DFT results

We ran PBE+D3(BJ) on AlGaO3 (R3m, No. 160) (-3% strain along the [1-100] axis, no transverse cell relaxation) and found that its calculated band gap is 2.1 eV. Experimentally, AlGaO3 (alloy, R-3c) has a band gap of 6.45 eV (film, XPS energy-loss onset).